First-principles data

| Crystal | Space group | System | Method | Remark | Result | experiment |
|---|---|---|---|---|---|---|
| GaMoO3 | No. 148 | - | hybrid DFT (HSE06) | - | theoretical E_gap 3.32 eV | - |
| KMn2AsS | No. 62 | - | DFT (r2SCAN) | - | V/N 22.2 A^3/atom | - |
| CaCu3V4O12 | Im-3 | - | DFT (r2SCAN) | - | V/N 9.6 A^3/atom | volume = 9.66 Å³/atom (diffraction) |
| perovskite lanthanum titanium oxynitride | No. 74 | - | hybrid DFT (HSE06) | - | net magnetic moment μ 0.00 μB/atom | - |
| CuGe2P3 | No. 9 | (010) facet | DFT (r2SCAN) | - | surface energy per unit area 0.88 J/m^2 | - |
| BeGeN2 | No. 33 | - | DFT (r2SCAN) | - | net magnetic moment μ 0.00 μB/atom | - |
| wolframite-type scandium niobate | No. 13 | - | r2SCANh | - | V/N 11.6 A^3/atom | - |
| TlNb6S8 | No. 174 | - | DFT (r2SCAN) | - | V/N 18.4 A^3/atom | - |
| Ba3Am2O5Te | Pmmm | - | DFT (r2SCAN) | - | enthalpy of formation -2.83 eV atom⁻¹ | - |
| Cs9Cr2P4H5 | No. 139 | - | r2SCAN+rVV10 | - | V/N 32.9 A^3/atom | - |
| phosphorus triiodide | No. 198 | - | HSE06+D3 | - | net magnetic moment μ 0.00 μB/atom | - |
| LiBaCl3 | No. 167 | - | DD-RSH-CAM with spin-orbit coupling | - | theoretical E_gap 7.86 eV | - |
| BaMg3Zn2 | No. 191 | - | DFT (r2SCAN) | - | V/N 25.2 A^3/atom | - |
| LaEuIr4 | No. 216 | - | DFT (r2SCAN) | - | modulus of elasticity in shear 55 GPa; Young modulus 149 GPa | - |
| CuInTe2 | I-42d | - | HSEsol | - | theoretical E_gap 1.05 eV | band gap = 0.95 eV |
| Cd5Ni2O8 | No. 71 | - | r2SCAN+U | - | net magnetic moment μ 0.00 μB/atom | - |
| orthorhombic MnFeP | Pnma | - | DFT (PBE) | - | calculated density 6.98 g cm⁻³; formation energy with respect to competing phases -27 meV per atom; E_coh 4.66 eV atom⁻¹; density of states at the Fermi level 0.87 per eV per atom | - |
| Li2IBr | R-3m | - | diffusion Monte Carlo on cohesion (with LDA's fixed nodes) | - | cohesive energy E_coh from diffusion quantum Monte Carlo 3.08 eV atom⁻¹ | - |
| NaFeZr2F11 | No. 12 | - | DFT (PBE) | - | maximum magnetic moment on an individual atom 3.40 μB; magnetization 0.00 T; energy gain of the FM state over the most stable alternative spin configuration -1 meV per magnetic atom | - |
| KGdPd6O8 | No. 200 | - | DFT (r2SCAN) | the magnetic order is undecided | maximum magnetic moment on an individual atom 6.88 μB; magnetization 0.41 T; spin polarization ratio at the Fermi energy (absolute value) 1 %; energy gain of the FM state over the most stable alternative spin configuration 0.0 meV per magnetic atom | - |
| Ba3Si4B4O17 | No. 2 | - | DFT (r2SCAN) | - | V/N 12.3 A^3/atom | - |
| CsBaBr3 | No. 63 | - | HSEsol | - | net magnetic moment μ 0.00 μB/atom | - |
| ZrGe2 | Cmcm | - | DFT (PBE) | - | theoretical E_gap 0.00 eV | band gap = 0 eV (oC12 (ZrSi2), a metal, no gap) |
| Zr2AuZn2Al3 | No. 42 | - | DFT (r2SCAN) | - | net magnetic moment μ 0.00 μB/atom | - |
| KZnAs | No. 198 | - | r2SCAN+rVV10 | - | V/N 25.6 A^3/atom | KZnAs (P63/mmc): volume = 26.43 Å³/atom (diffraction) |
| Sm5CuBi3 | No. 62 | - | DFT (r2SCAN) | - | V/N 29.7 A^3/atom | - |
| Np2AsTe | No. 166 | - | DFT (PBE) | - | net magnetic moment μ 0.00 μB/atom | - |
| LiIn2AsSe2 | No. 119 | - | hybrid DFT (HSE06) | - | theoretical direct gap Eg^dir 1.46 eV | - |
| Fe3PdC | No. 221 | - | DFT (r2SCAN) | - | net magnetic moment μ 1.75 μB/atom | - |
| half-Heusler ZrCoSb | - | - | DFT (PBE) | - | enthalpy of formation -0.76 eV atom⁻¹ | - |
| TiMoPd6 | No. 194 | - | DFT (r2SCAN) | - | net magnetic moment μ 0.27 μB/atom | - |
| Ti2Ge3O10 | No. 1 | - | DFT (r2SCAN) | - | enthalpy of formation -2.39 eV atom⁻¹ | - |